| crystal | space group | method | remark | calculated energy gap [eV] | experiment |
|---|---|---|---|---|---|
| orthorhombic WPtIn₄ | F222 | HSE06 | - | 0.48 | - |
| PrPd2Si2 | I4/mmm | r2SCAN | 4f levels left out | 0.00 | - |
| orthorhombic LiBa₂(BO₃)F₂ | Pmc2₁ | DD-r2SCANH with spin-orbit coupling | - | 7.48 | - |
| rhombohedral MgGa₂GeO₆ | R3 | HSE06 | - | 4.73 | - |
| monoclinic Na₂Sr₂PbO₅ | C2/m | r2SCAN | - | 1.60 | - |
| rhombohedral BaSn₄SbSe₄ | R3̄m | PBE | - | 0.00 | - |
| laitakarite (Bi4Se3) | R-3m | optB86b-vdW | - | 0.00 | - |
| tetragonal LiNH₂ | - | r2SCAN | - | 3.88 | - |
| NiCo2TeO6 | R-3 | r2SCAN+U | - | 2.10 | - |
| α-GeTe | R3m | optB86b-vdW | - | 0.53 | optical gap 0.8 eV (crystalline, approximate absorption edge, probably Burstein-shifted above the true gap) |
| tetragonal AgCu₂NbSe₄ | P4̄2m | HSE06 | - | 2.06 | - |
| cubic NaLuGe | F4̄3m | GW (G0W0 from r2SCAN) | - | 1.26 | - |
| tetragonal Ba₂ZrSnO₆ | P4/mmm | r2SCAN | - | 3.99 | BaZr0.5Sn0.5O3 (alloy, Pm-3m): band gap 4.2 eV (UV-vis diffuse reflectance at room temperature) |
| PaSnN3 | R3c | optB86b-vdW | - | 2.00 | - |
| NaCaIrH6 | F-43m | DD-r2SCANH with spin-orbit coupling | - | 5.69 | - |
| Sr2MgWO6 | I4/m | HSE06 | - | 4.48 | band gap 3.6 eV (powder, diffuse reflectance) |
| NIO5 | Cm | r2SCAN+rVV10 | - | 2.55 | - |
| cubic PbSn₅N₈ | F4̄3m | DD-r2SCANH with spin-orbit coupling | - | 1.03 | - |
| PbPtTe | P213 | HSE06 | - | 0.00 | - |
| orthorhombic Ge(NH₂)₂ | Cmc2₁ | HSE06 | - | 1.76 | - |
| tetragonal Pa₃In₄ | P4/mbm | r2SCAN | - | 0.00 | - |
| tetragonal MgGeN₂ | I4̄2d | evGW0 | - | 4.66 | MgGeN2 (Pna21): band gap 4.28 eV (film, optical transmittance) |
| triclinic KCO₂(NO₃) | P1 | HSE06 | - | 5.51 | - |
| K3BaSbTe | Pmmn | HSE06 | - | 1.22 | - |
| orthorhombic RaHgS₂ | Cmc2₁ | vdW-DF-cx | - | 2.20 | - |
| hexagonal In₂TeSe | P6̄m2 | HSE06 | - | 0.70 | - |
| rhombohedral CsCd(NO₂)₃ | R3 | HSE06 | - | 4.26 | - |
| orthorhombic LiCuGeS₃ | Cmc2₁ | HSE06 | - | 0.57 | - |
| orthorhombic ZrPO₃N | Ima2 | HSE06 | - | 4.93 | - |
| Ba3WO6 | Fm-3m | r2SCAN | - | 3.14 | - |
| orthorhombic Na₄CdO₃ | Imm2 | HSE06 | - | 2.62 | - |
| rhombohedral TlBS₂ | R3̄m | HSE06 with spin-orbit coupling | - | 2.32 | - |